DFT results

vdW-DF-cx run on rock-salt CaTe (Fm-3m) finished: average volume per atom = 31.7 Å³/atom [lab value: volume = 31.93 Å³/atom (diffraction)]
GFN1-xTB (tight binding) run on Ga5AlP2As4 (R3, No. 146), +2.4% uniaxial deformation along [1-100] finished: lowest zone-centre optic mode frequency (negative when imaginary) = 54.57 1/cm
r²SCAN+D3(BJ) run on ordered ZnS0.5Se0.25Te0.25 (Pm, No. 6) finished: mh* (harmonic average over directions) = 0.355 m_0
GGA-PBEsol run on SrAu2As2 (I4/mmm, No. 139) (remark: without LO-TO splitting) finished: highest phonon wavenumber at q = 0 (without LO–TO splitting) = 188 1/cm